DFT results

CsTa3O6(SeO3)2 in P-3m1 / r2SCAN0 / V/N 15.6 Å3/atom; vs lab value: volume = 15.47 Å³/atom (293 K, diffraction)
YCd4O(BO3)3 in Cm / DFT-r2SCAN / V/N 11.9 Å3/atom; vs lab value: volume = 11.94 Å³/atom (293 K, diffraction)
neodymium(III) telluride (Nd2Te3) in Pnma / r2SCAN+D4 / V/N 32.7 Å3/atom; vs lab value: volume = 31.72 Å³/atom (153 K, diffraction)
1T-zirconium diselenide / HSE06+D3 / V/N 23.8 Å3/atom